Calculated properties

Compound; Space group; observed; Theory; Bulk modulus B [GPa]
hexagonal lanthanum sesquioxide; #164; bulk modulus 113 GPa (A-type hexagonal); HSEsol, Reuss's bound, as under hydrostatic pressure; 123
CeRhAs; Pnma; bulk modulus 70 GPa (250 K, synchrotron powder XRD in a diamond anvil cell to 2.5 GPa); optB88-vdW, Reuss's bound, as under hydrostatic pressure; 94
rock salt barium monoselenide; #225; bulk modulus 41.5 GPa; BEEF-vdW; 34
FeOCl; Pmmn; bulk modulus 45 GPa (FeOCl type, 6 K, XRD equation of state); BEEF-vdW, under hydrostatic pressure; 24